First-principles data

At the GGA-PBEsol level, rhombohedral TiNi (space group No. 166) (under 9 GPa) shows a density of states within about 0.2 eV of the Fermi energy of 1.155 states/eV per atom, a Fermi-surface average of v_F of 3.138 10⁵ m/s and a H − H(CsCl-type) of 270.2 meV atom⁻¹.
At the LDA (VWN) level, orthorhombic InPtZn (space group No. 74) (-2.4% [001] uniaxial strain) shows a density of states within about 0.2 eV of the Fermi energy of 0.331 states/eV per atom.
At the revPBE level, a freestanding sheet of TiSe₂ shows a density of states within about 0.2 eV of the Fermi energy of 0.254 states/eV per atom.
At the AM05 level, tetragonal SrGaNO₂ (space group No. 123) shows a density of states within about 0.2 eV of the Fermi energy of 1.020 states/eV per atom.
At the RPBE level, tetragonal TiHfCN (space group No. 123) shows a density of states within about 0.2 eV of the Fermi energy of 0.320 states/eV per atom and a Fermi-surface average of v_F of 6.308 10⁵ m/s.
According to WC, a freestanding sheet of ordered FeS₀.₅Te₀.₅ (uniaxial ΔL/L_0 = +2.4% along the in-plane direction orthogonal to a shortest lattice vector) has a density of states within about 0.2 eV of the Fermi energy of 0.714 states/eV per atom.
According to GGA-PBE, rhombohedral BiFeO₃ (remark: not the ground state) has a density of states within about 0.2 eV of the Fermi energy of 0.603 states/eV per atom, a spin polarisation near the Fermi level of -56.80 % and a maximum site-projected spin moment of 3.357 μ_B. When it is measured, the ordered moment is 4.11 μB (rhombohedrally distorted perovskite, single crystal, for Fe).
At the MS2 level, tetragonal LiPdGa₆ (space group No. 123) shows a density of states within about 0.2 eV of the Fermi energy of 0.271 states/eV per atom.
According to GGA-PBE, trigonal Nb₂S₂SeTe (space group No. 156) (keeping the Mo₂S₂SeTe lattice) has a density of states within about 0.2 eV of the Fermi energy of 1.069 states/eV per atom.
According to r²SCAN, tetragonal In₄AlPSb₄ (space group No. 99) (under 8 GPa) (remark: doubtful) has a density of states within about 0.2 eV of the Fermi energy of 0.454 states/eV per atom.
According to RPBE, hexagonal MgBi (space group No. 187) (+1% isotropic strain within the (0001) plane) has a density of states within about 0.2 eV of the Fermi energy of 0.524 states/eV per atom and a Fermi-surface average of v_F of 10.00 10⁵ m/s.
According to r²SCAN, CaF2-type CoSi₂ (-1% [111] uniaxial strain) has a density of states within about 0.2 eV of the Fermi energy of 0.328 states/eV per atom and a Fermi-surface average of v_F of 7.815 10⁵ m/s.